crystal & symmetry & case & functional & remark & result & lab value \\
\hline
Ga2Na2S3Se & C2, #5 & - & r2SCAN meta-GGA & - & hole conductivity effective mass (directional harmonic mean) 0.649 m₀ & - \\
PtRb2Se2 & Immm, #71 & on the lattice of Rb2PtS2 & r2SCAN meta-GGA & - & theoretical lowest direct band-gap energy E_dir 2.021 eV & - \\
NiLaO4 & P-1, #2 & +1% uniaxial strain along [001] & HSE06 hybrid DFT & - & maximum site-projected spin moment 0.894 Bohr magnetons; energy relative to the unstrained structure 0.480 meV atom⁻¹; σ (uniaxial, tension positive) 1.278 GPa & - \\
KRb2F3 & I4/mmm & - & MS1 & - & E_f -2.41 eV atom⁻¹ & - \\
SnMnIn & P4/nmm, #129 & - & HSE06 hybrid DFT & without LO-TO splitting & highest Γ-point phonon frequency 174 cm^-1 & - \\
CuFr5O2Te & P4/mmm, #123 & -1% biaxial strain in the (110) plane & PET-MAD-S 1.6 (machine-learned potential) & - & volume per atom 38.6 Å3/atom & - \\
Ag2SnPbBr6 & Cm & -1% biaxial strain in the (001) plane & SevenNet-0 (machine-learned potential) & - & volume per atom 37.9 Å3/atom & - \\
Cr2Mo6Ti3Zr & R3m, #160 & - & DFT (PBEsol) & - & volume per atom 15.9 Å3/atom & - \\
InRbCs2F4 & P2/m, #10 & - & DFT (PBEsol) & - & Θ_D (elastic) 173.4 K & - \\
ordered Zr0.25Ti0.75Te2 & R-3m, #166 & - & DFT-LDA & - & volume per atom 26.6 Å3/atom & - \\
TaSi2C3 & P3m1, #156 & - & r2SCAN meta-GGA & - & frequency of the lowest Γ-point optical mode (negative values denote imaginary frequencies) 97.90 cm^-1 & - \\
Mo2IrRh & P4/mmm & +2.4% biaxial strain in the (001) plane, other dimensions held & DFT (PBEsol) & - & density of states within about 0.2 eV of the Fermi energy 0.545 states/eV per atom; average electron speed at the Fermi level 6.596 10⁵ m/s; energy relative to the unstrained structure 35.07 meV atom⁻¹; mean in-plane stress σ_∥ (positive = tensile) 15.49 GPa & - \\
Zn2Rb2PAs & P-6m2, #187 & - & PET-OMat-S (machine-learned potential) & - & E_f -0.43 eV atom⁻¹ & - \\
WSTe & Cm, #8 & - & optB88-vdW & - & volume per atom 22.5 Å3/atom & - \\
ScPSe3 & P21/m, #11 & - & DFT (PBEsol) & - & E_f -0.82 eV atom⁻¹ & - \\
Hf3NbS8 & P-3m1 & - & r2SCAN+rVV10 & - & theoretical density 5.679 g/cm³; mean nearest-neighbour distance 2.508 Å; a-axis length 7.131 Å; lattice constant c 5.875 Å; mean bond length between the Hf site and its 6 nearest neighbours 2.536 Å & - \\
NaRhF6 & R-3 & - & r2SCAN meta-GGA & doubtful & a-axis length 5.140 Å; lattice constant c 14.72 Å & a = 5.24, c = 14.62 Å (powder XRD) \\
Al3Au2Sr & P6/mmm, #191 & - & AM05 & - & density of states within about 0.2 eV of the Fermi energy 0.336 states/eV per atom & - \\
NiLaO3 & R-3c, #167 & - & HISS & - & density of states within about 0.4 eV of the Fermi energy 0.084 states/eV per atom; degree of spin polarisation around E_F 100 %; maximum site-projected spin moment 1.236 Bohr magnetons & - \\
In7N3Sb4 & R3, #146 & at 2 GPa & HSE06 hybrid DFT & - & volume per atom 23.8 Å3/atom & - \\
SnCa2Te2Se & C2/m, #12 & - & DFT (PBEsol) & doubtful: it relaxed to a cell whose proportions differ from the given one's by over 8% & volume per atom 29.7 Å3/atom & - \\
CuLaAs & P63/mmc, #194 & - & optPBE-vdW & - & E_f -0.94 eV atom⁻¹ & - \\
Hf3S5Se & Cm, #8 & - & r2SCAN meta-GGA & doubtful & conduction-band effective mass 0.60 m₀ & - \\
AgCa2LiBr6 & R3, #146 & +4.5% uniaxial strain along [1-100], other dimensions held & HSE06 hybrid DFT & - & theoretical band-gap energy 4.48 eV & - \\